- D03 Fe₃Ga: rev-vdW-DF2 elastic modulus C33 204 GPa, elastic modulus C44 139 GPa, elastic modulus C66 139 GPa
- sphalerite-type CdSe: OFR2 elastic modulus C33 63.5 GPa, elastic modulus C44 21.5 GPa, elastic modulus C66 21.5 GPa
- B6 Ca1 [Pm3̄m]: optB86b-vdW elastic modulus C33 438 GPa, elastic modulus C44 39.3 GPa, elastic modulus C66 39.3 GPa
- AlB2-type TiB2 [P6/mmm]: PBE+D3 elastic modulus C33 477 GPa, elastic modulus C44 285 GPa, elastic modulus C66 310 GPa [lab value: C33 = 440 GPa (single crystal), C44 = 250 GPa (hexagonal, single crystal, 298 K), C66 = 302.7 GPa (resonant ultrasound spectroscopy)]
- strontianite (SrCO3) [Pnma]: r2SCAN elastic modulus C33 109 GPa, elastic modulus C44 38.9 GPa, elastic modulus C66 28.1 GPa
- B2 CsI: optB86b-vdW elastic modulus C33 26.1 GPa, elastic modulus C44 8.7 GPa, elastic modulus C66 8.7 GPa [lab value: C44 = 6.29 GPa (CsCl type, single crystal, 298 K)]
- tetragonal TlInSe2 [I4/mcm]: MS2 elastic modulus C33 77.1 GPa, elastic modulus C44 13.2 GPa, elastic modulus C66 11.7 GPa [lab value: C33 = 83.54 GPa (single crystal, ultrasonic pulse-echo overlap), C44 = 11.88 GPa (single crystal, ultrasonic pulse-echo overlap), C66 = 11.24 GPa (single crystal, ultrasonic pulse-echo overlap)]
- In1 Li1 [Fd3̄m]: vdW-DF3-opt2 elastic modulus C33 37.0 GPa, elastic modulus C44 26.8 GPa, elastic modulus C66 26.8 GPa [lab value: C44 = 26.66 GPa (single crystal, 293 K, ultrasonic)]